According to PBEsol, HfZr2CN2 (space group C2/m) ((001) biaxial strain, ε = +1%) has a calculated band-gap energy of 0.00 eV.

Experiment gives ZrNCl (R-3m) a band gap of 3.0 eV. According to PBE0@PBE, alpha-ZrNCl (space group Pmmn) has a calculated band-gap energy of 3.79 eV.

At the r2SCAN level, BaCuRuAs2 (space group I-4m2) (uniaxially strained by +2% along [001]) shows a calculated band-gap energy of 0.00 eV.

At the PBE level, In3P2As (space group I-4m2) (remark: doubtful: the gap is so narrow that the bands may be crossed or inverted) shows a calculated band-gap energy of 0.07 eV.